First-principles data

[r2SCANh] AgAlSnS4 (I-4): calculated band-gap energy = 2.75 eV
[DFT-HSE06] Sc3O4Br (Cmcm): calculated band-gap energy = 5.62 eV
[DFT-HSE06] ferroelectric orthorhombic hafnium oxide: calculated band-gap energy = 6.08 eV [measured: HfO2 (phase not stated): band gap = 5.68 eV]
[DFT-r2SCAN] Sr5Tl3 (I4/mcm): calculated band-gap energy = 0.00 eV
[DFT-HSE06] Li2Ta4O11 (R-3c): calculated band-gap energy = 5.04 eV
[DFT-HSE06] Ho6WO12 (R-3) (remark: 4f levels left out): calculated band-gap energy = 4.48 eV
[an optimally tuned hybrid with spin-orbit coupling] Bi3SbO7 (P-1): calculated band-gap energy = 3.61 eV [measured: band gap = 2.71 eV (powder, UV-vis diffuse reflectance)]
[DFT-HSE06] In2TeSe4 (C2/m): calculated band-gap energy = 1.34 eV
[DFT-HSE06] BaAg2GeS4 (P3121): calculated band-gap energy = 2.34 eV [measured: BaAg2GeS4 (I-42m): band gap = 2.02 eV (powder, UV-Vis-NIR diffuse reflectance)]
[DFT-r2SCAN] MnCo3B4 (Pm): calculated band-gap energy = 0.00 eV
[DFT-HSE06] ordered Hf0.5Zr0.5S3 (Pm): calculated band-gap energy = 1.92 eV
[G0W0 with spin-orbit coupling] cubic double perovskite lead magnesium tungstate: calculated band-gap energy = 3.62 eV
[G0W0 with spin-orbit coupling] ZnTeO4 (Pbcn): calculated band-gap energy = 3.62 eV
[DFT-r2SCAN] γ′-Ni3Ga: calculated band-gap energy = 0.00 eV [measured: band gap = 0 eV (Cu3Au type, a metal, no gap)]
[DFT-HSE06] Cu2HgSnSe2S2 (C2): calculated band-gap energy = 0.51 eV
[r2SCANh] K3SmSb2O6 (P-3m1) (remark: 4f levels left out): calculated band-gap energy = 3.87 eV